Simulation summary

LDA run on monoclinic HfTi2VN4 in No. 10 finished: density of states within about 0.2 eV of the Fermi level = 0.529 states/eV per atom, largest spin moment on one atom = 0.000 μB
WC run on stannite Cu2MnSnS4 in I-42m finished: density of states within about 0.2 eV of the Fermi level = 0.107 states/eV per atom, spin polarisation near the Fermi level = 16.83 %, largest spin moment on one atom = 4.242 μB; vs experimental value: ordered moment = 4.28 μB (single crystal, for Mn, 2 K, single-crystal neutron diffraction)
PBE run on orthorhombic Fe2Ni2O in No. 65, +1.5% uniaxial strain along [001], other dimensions held finished: density of states within about 0.2 eV of the Fermi level = 0.653 states/eV per atom, spin polarisation near the Fermi level = -62.61 %, largest spin moment on one atom = 2.956 μB
LDA run on tetragonal Ni6SbTe2 in No. 107 finished: density of states within about 0.2 eV of the Fermi level = 0.671 states/eV per atom
r²SCAN+D3(BJ) run on trigonal Hf2SSe2Te in No. 156, +1.12% shear strain between [11-20] and [0001] (remark: doubtful) finished: density of states within about 0.2 eV of the Fermi level = 0.118 states/eV per atom
r²SCAN run on K2Br3 in R-3c finished: density of states within about 0.2 eV of the Fermi level = 1.060 states/eV per atom
LDA run on W2IrPt in Pmm2 finished: density of states within about 0.2 eV of the Fermi level = 0.487 states/eV per atom, mean Fermi velocity = 5.465 10⁵ m/s
PBE run on monoclinic TaCu in No. 12, -1.5% uniaxial strain along [100] finished: density of states within about 0.2 eV of the Fermi level = 0.734 states/eV per atom